Calculated properties

At the GGA-PBEsol level, AlB2-type NbB₂ (space group P6/mmm) shows a cell length a of 3.096 angstrom, a unit-cell parameter c of 3.286 angstrom, a crystallographic density Dx of 6.972 g cm⁻³, a mean nearest-neighbour (NN) spacing of 2.001 angstrom, a minimum first-shell coordination distance d_min of B of 1.788 angstrom and a maximum distance from B to its first-shell neighbors of 1.788 angstrom. When it is measured, a = 3.089, c = 3.303 Å (ε, hexagonal) and the density is 6.9 g/cm³.
At the GGA-PBEsol level, In3GaP4 (space group R3m) (+3% uniaxial strain along [0001]) shows a cell length a of 4.053 angstrom, a unit-cell parameter c of 41.27 angstrom, a crystallographic density Dx of 4.566 g cm⁻³, a mean nearest-neighbour (NN) spacing of 2.485 angstrom, a minimum first-shell coordination distance d_min of P of 2.388 angstrom and a maximum distance from P to its first-shell neighbors of 2.591 angstrom.
According to GGA-PBEsol, NaZnHBr2 (space group Pmmm) (at 5 GPa) has a cell length a of 3.404 angstrom, a unit-cell parameter b of 3.591 angstrom, a unit-cell parameter c of 7.162 angstrom, a crystallographic density Dx of 4.727 g cm⁻³, a mean nearest-neighbour (NN) spacing of 2.326 angstrom and a minimum first-shell coordination distance d_min of Na of 2.987 angstrom.
At the GGA-PBEsol level, hexagonal Mg₂Ni shows a cell length a of 5.144 angstrom, a unit-cell parameter c of 13.05 angstrom, a crystallographic density Dx of 3.573 g cm⁻³, a mean nearest-neighbour (NN) spacing of 2.617 angstrom, a minimum first-shell coordination distance d_min of Ni of 2.572 angstrom and a maximum distance from Ni to its first-shell neighbors of 2.656 angstrom. Experiment gives it a = 5.205, c = 13.236 Å and a density of 3.43 g/cm³ (hexagonal, calculated from unit cell).
According to GGA-PBE, Sm2NiAlO6 (space group P4/mmm) (at 4.5 GPa) has a cell length a of 3.754 angstrom, a unit-cell parameter c of 7.435 angstrom, a crystallographic density Dx of 7.646 g cm⁻³ and a mean nearest-neighbour (NN) spacing of 2.018 angstrom.
At the PBE+U level, Sr₆V₃MnO₁₄ (space group Amm2) shows a cell length a of 5.609 angstrom, a unit-cell parameter b of 5.609 angstrom and a unit-cell parameter c of 20.02 angstrom.
At the r²SCAN level, SrBiSi₂ (space group P4/mmm) (pressure: 0.5 GPa) shows a cell length a of 4.696 angstrom, a unit-cell parameter c of 4.412 angstrom, a crystallographic density Dx of 6.019 g cm⁻³, a mean nearest-neighbour (NN) spacing of 3.222 angstrom and a ⟨d⟩ from the Bi site to its 12 NNs of 3.255 angstrom.
At the r²SCAN level, InGaS3 (space group R3c) shows a cell length a of 6.386 angstrom, a unit-cell parameter c of 17.16 angstrom, a crystallographic density Dx of 4.615 g cm⁻³, a mean nearest-neighbour (NN) spacing of 2.414 angstrom, a minimum first-shell coordination distance d_min of Ga of 2.378 angstrom and a maximum distance from Ga to its first-shell neighbors of 2.639 angstrom.
According to GGA-PBEsol, Zn₂SiO₄ (space group Pbam) has a cell length a of 4.926 angstrom, a unit-cell parameter b of 9.368 angstrom, a unit-cell parameter c of 2.778 angstrom, a crystallographic density Dx of 5.773 g cm⁻³, a mean nearest-neighbour (NN) spacing of 1.855 angstrom and a shortest interatomic distance involving Zn of 1.967 angstrom. In experiments on Zn2SiO4 (willemite, R-3), the density is 4 g/cm³ (specific gravity of mineral).
At the GGA-PBE level, MnSbSe₂I (space group C2/m) shows a cell length a of 13.49 angstrom, a unit-cell parameter b of 4.061 angstrom, a unit-cell parameter c of 10.22 angstrom, a crystallographic density Dx of 5.477 g cm⁻³, a mean nearest-neighbour (NN) spacing of 2.701 angstrom and a lattice parameter β (conventional cell) of 91.86 °. When MnSbSe2I (C2/m) is measured, a = 13.319, b = 4.036, c = 10.105 Å (153 K, X-ray diffraction, on the paper's own axes).
According to GGA-PBEsol, Li₃V₃NbO₈ (space group C2/m) ((001) in-plane biaxial strain of -1.5%) has a cell length a of 9.779 angstrom, a unit-cell parameter b of 5.654 angstrom, a unit-cell parameter c of 5.989 angstrom, a crystallographic density Dx of 4.708 g cm⁻³, a mean nearest-neighbour (NN) spacing of 2.026 angstrom and a minimum first-shell coordination distance d_min of O of 2.004 angstrom.
According to GGA-PBEsol, Ba₂LaRuO₆ (space group P1̄) (uniaxial strain ε = -1% along [100]) has a cell length a of 5.902 angstrom, a unit-cell parameter b of 5.961 angstrom, a unit-cell parameter c of 5.997 angstrom, a crystallographic density Dx of 6.642 g cm⁻³, a mean nearest-neighbour (NN) spacing of 2.145 angstrom and a minimum first-shell coordination distance d_min of Ru of 1.951 angstrom.
According to GGA-PBEsol, Ta₂PdCoSi₄ (space group Pm) (pressure: 3 GPa) has a cell length a of 4.705 angstrom, a unit-cell parameter b of 3.776 angstrom, a unit-cell parameter c of 6.261 angstrom, a crystallographic density Dx of 9.557 g cm⁻³, a mean nearest-neighbour (NN) spacing of 2.439 angstrom and a ⟨d⟩ from the Ta site to its 7 NNs of 2.571 angstrom.
According to GGA-PBE, ordered Sn₀.₅Ge₀.₅ (space group P6₃mc) has a cell length a of 4.388 angstrom, a unit-cell parameter c of 7.192 angstrom, a crystallographic density Dx of 5.299 g cm⁻³, a mean nearest-neighbour (NN) spacing of 2.687 angstrom, a minimum first-shell coordination distance d_min of Ge of 2.687 angstrom and a maximum distance from Ge to its first-shell neighbors of 2.700 angstrom.
At the GGA-PBE level, Co₄B₃ (space group C2/c) ((100) in-plane biaxial strain of +3%) shows a cell length a of 6.160 angstrom, a unit-cell parameter b of 5.052 angstrom, a unit-cell parameter c of 7.885 angstrom, a crystallographic density Dx of 7.385 g cm⁻³, a mean nearest-neighbour (NN) spacing of 1.983 angstrom and a minimum first-shell coordination distance d_min of B of 1.879 angstrom.
At the GGA-PBEsol level, ordered In₀.₅Ga₀.₅N (space group P3m1) ((0001) in-plane biaxial strain of +4.5%) shows a cell length a of 3.505 angstrom, a unit-cell parameter c of 16.04 angstrom, a crystallographic density Dx of 6.206 g cm⁻³, a mean nearest-neighbour (NN) spacing of 2.033 angstrom, a minimum first-shell coordination distance d_min of Ga of 1.935 angstrom and a maximum distance from Ga to its first-shell neighbors of 2.091 angstrom.
At the rev-vdW-DF2 level, NbSnS₂Se₂ (space group P3m1) ((0001) in-plane biaxial strain of -0.8%) shows a cell length a of 3.569 angstrom, a unit-cell parameter c of 12.24 angstrom, a crystallographic density Dx of 5.332 g cm⁻³, a mean nearest-neighbour (NN) spacing of 2.576 angstrom, a minimum first-shell coordination distance d_min of S of 2.510 angstrom and a maximum distance from S to its first-shell neighbors of 2.570 angstrom.
At the GGA-PBE level, Nb₃MoCo₈ (space group P4̄m2) shows a cell length a of 4.743 angstrom, a unit-cell parameter c of 6.706 angstrom, a crystallographic density Dx of 9.313 g cm⁻³, a mean nearest-neighbour (NN) spacing of 2.487 angstrom, a minimum first-shell coordination distance d_min of Nb of 2.704 angstrom and a maximum distance from Nb to its first-shell neighbors of 2.954 angstrom.
According to GGA-PBEsol, Ca5As3H (space group P63/mcm) (-1% biaxial strain in the (0001) plane) has a cell length a of 8.308 angstrom, a unit-cell parameter c of 6.580 angstrom, a crystallographic density Dx of 3.599 g cm⁻³, a mean nearest-neighbour (NN) spacing of 2.795 angstrom, a minimum first-shell coordination distance d_min of Ca of 2.627 angstrom and a maximum distance from Ca to its first-shell neighbors of 3.591 angstrom.
According to GGA-PBEsol, Ta₅HfC₃Si₃ (space group Cm) ((001) in-plane biaxial strain of -1%) has a cell length a of 19.60 angstrom, a unit-cell parameter b of 3.102 angstrom, a unit-cell parameter c of 5.584 angstrom, a crystallographic density Dx of 12.09 g cm⁻³, a mean nearest-neighbour (NN) spacing of 2.255 angstrom and a minimum first-shell coordination distance d_min of Si of 2.398 angstrom.
At the GGA-PBE level, Hf₃Ni₂Si₃ (space group Cmcm) shows a cell length a of 3.846 angstrom, a unit-cell parameter b of 9.860 angstrom, a unit-cell parameter c of 12.92 angstrom, a crystallographic density Dx of 9.991 g cm⁻³ and a mean nearest-neighbour (NN) spacing of 2.458 angstrom. In the lab, it shows a = 3.831, b = 9.862, c = 13.003 Å (diffraction, on the paper's own axes) and a density of 9.97 g/cm³ (orthorhombic, X-ray density, X-ray diffraction).
According to r²SCAN, Ga2AlAs2Sb (space group Imm2) (+0.75% uniaxial strain along [100]) has a cell length a of 4.158 angstrom, a unit-cell parameter b of 4.131 angstrom, a unit-cell parameter c of 17.43 angstrom, a crystallographic density Dx of 4.861 g cm⁻³, a mean nearest-neighbour (NN) spacing of 2.508 angstrom and a minimum first-shell coordination distance d_min of Sb of 2.613 angstrom.
At the GGA-PBE level, 6H-BaTiO₃ (uniaxial strain ε = +1% along [11̄00]) shows a cell length a of 5.802 angstrom, a unit-cell parameter c of 14.02 angstrom, a crystallographic density Dx of 5.720 g cm⁻³, a mean nearest-neighbour (NN) spacing of 2.155 angstrom, a minimum first-shell coordination distance d_min of Ti of 1.968 angstrom and a maximum distance from Ti to its first-shell neighbors of 2.016 angstrom. In the lab, unstrained BaTiO3 (hexagonal, P63/mmc) shows a = 5.735, c = 14.05 Å and a density of 5.806 g/cm³.
According to GGA-PBEsol, In₂GaAl₂Sb₅ (space group Imm2) has a cell length a of 4.453 angstrom, a unit-cell parameter b of 22.22 angstrom, a unit-cell parameter c of 6.298 angstrom, a crystallographic density Dx of 5.128 g cm⁻³ and a mean nearest-neighbour (NN) spacing of 2.691 angstrom.
According to PBE+U, ScCr₃ZnO₈ (space group P6₃mc) has a cell length a of 5.925 angstrom and a unit-cell parameter c of 9.590 angstrom.
At the r²SCAN level, Ba₃Ti₂SnO₉ (space group Cmmm) (uniaxial strain ε = -2.4% along [100]) shows a cell length a of 5.571 angstrom, a unit-cell parameter b of 17.20 angstrom, a unit-cell parameter c of 4.079 angstrom, a crystallographic density Dx of 6.547 g cm⁻³, a mean nearest-neighbour (NN) spacing of 2.146 angstrom and a minimum first-shell coordination distance d_min of Ba of 2.786 angstrom.
According to GGA-PBEsol, WC-type NbN (space group P-6m2) has a cell length a of 2.933 angstrom, a unit-cell parameter c of 2.855 angstrom, a crystallographic density Dx of 8.344 g cm⁻³ and a mean nearest-neighbour (NN) spacing of 2.215 angstrom. When it is measured, a = 2.95 Å (WC type, Nb-rich limit of homogeneity range). When NbN (phase not stated) is measured, the density is 8470 kg/m³.
At the PBE+D3(BJ) level, VMoS₂Se₂ (space group P3m1) shows a cell length a of 3.214 angstrom, a unit-cell parameter c of 12.13 angstrom, a crystallographic density Dx of 5.645 g cm⁻³, a mean nearest-neighbour (NN) spacing of 2.415 angstrom, a minimum first-shell coordination distance d_min of V of 2.339 angstrom and a maximum distance from V to its first-shell neighbors of 2.487 angstrom.
According to GGA-PBEsol, Sn₅Ge (space group F222) ((001) in-plane biaxial strain of -1%) has a cell length a of 3.083 angstrom, a unit-cell parameter b of 7.979 angstrom, a unit-cell parameter c of 24.51 angstrom, a crystallographic density Dx of 7.338 g cm⁻³, a mean nearest-neighbour (NN) spacing of 2.920 angstrom and a minimum first-shell coordination distance d_min of Ge of 2.833 angstrom.
According to LDA, Fe2CoNiB2 (space group Fmm2) (+0.75% biaxial strain in the (001) plane) has a cell length a of 4.130 angstrom, a unit-cell parameter b of 6.895 angstrom, a unit-cell parameter c of 6.998 angstrom, a crystallographic density Dx of 8.365 g cm⁻³, a mean nearest-neighbour (NN) spacing of 2.090 angstrom and a minimum first-shell coordination distance d_min of Fe of 2.111 angstrom.
At the PBE+U level, Cs₂RbMnO₃ (space group P2₁2₁2₁) shows a cell length a of 8.530 angstrom, a unit-cell parameter b of 8.822 angstrom and a unit-cell parameter c of 9.982 angstrom.
At the GGA-PBEsol level, skutterudite LaRu₄P₁₂ shows a cell length a of 8.037 angstrom, a crystallographic density Dx of 5.853 g cm⁻³, a mean nearest-neighbour (NN) spacing of 2.350 angstrom, a minimum first-shell coordination distance d_min of P of 2.289 angstrom and a maximum distance from P to its first-shell neighbors of 2.344 angstrom. Experiment gives it a = 8.06 Å (powder).